DFT results

[DFT (PBE)] LiCuO(100) slab in No. 139, slab thickness = 8.5 Å: specific surface energy = 2.2 J m-2
[DFT (PBEsol)] rutile GeO2 in P42/mnm, (100) surface, 13.3 Å film: specific surface energy = 1.1 J m-2
[DFT (r2SCAN)] zirconium monosulfide (ZrS) in No. 194: V/N = 18 Å3/atom [lab value: ZrS (P4/nmm): volume 19.88 Å³/atom (diffraction)]
[PBEsol+U] GdYGe₂(010) slab in No. 38, slab thickness = 4.3 Å: workfunction = 3.7 eV